Task: estimate the r2SCAN result for Y$_2$NbIr$_4$Ge$_3$ in P$\bar{4}$m2.
Answer: V/N 18.1 A^3/atom

Q: What does r2SCAN give for LuRu in Pm$\bar{3}$m?
A: The V/N is 18.2 A^3/atom.
In the lab, it shows a volume of 18.45 Å³/atom (diffraction).

Task: estimate the r²SCAN+rVV10 result for Sr$_5$Bi$_3$N in I4/mcm.
Answer: V/N 33.4 A^3/atom

Task: estimate the r2SCAN result for LiCaLaS$_3$ in Pnma.
Answer: V/N 21.9 A^3/atom

Task: estimate the r²SCAN+rVV10 result for BaUTe$_4$ in C2/m.
Answer: V/N 34.6 A^3/atom

Q: What does r2SCAN give for Ir2NbScSb2 in Pmn2_1, No. 31?
A: The V/N is 20.3 A^3/atom.

Q: What does r2SCAN give for MnFe2Pd5 in Pbam?
A: The V/N is 14.4 A^3/atom.

Task: estimate the r2SCAN result for Na$_2$PaUO$_6$ in P2$_1$/c.
Answer: V/N 14.3 A^3/atom

Task: estimate the r2SCAN result for La$_3$Ru$_2$ in R$\bar{3}$c.
Answer: V/N 28.6 A^3/atom

Task: estimate the r2SCAN result for YSc$_2$Ga in Cmcm.
Answer: V/N 24.2 A^3/atom

Task: estimate the r²SCAN+rVV10 result for CsLiPaTe$_3$ in P2$_1$/m.
Answer: V/N 38.5 A^3/atom

Task: estimate the r2SCAN result for Ca$_2$PbHfO$_6$ in P2$_1$/c.
Answer: V/N 13.1 A^3/atom

Task: estimate the r2SCAN result for Sc$_3$ZrGa$_{12}$ in P4/mmm.
Answer: V/N 16.9 A^3/atom

Q: What does r2SCAN give for CaAgMgF$_6$ in P4$_2$nm?
A: The V/N is 13.7 A^3/atom.

Task: estimate the r2SCAN result for FeCo6 in C2/m.
Answer: V/N 11.1 A^3/atom

Q: What does r2SCAN give for Au$_2$HfAl in P6$_3$/mmc?
A: The V/N is 18.2 A^3/atom.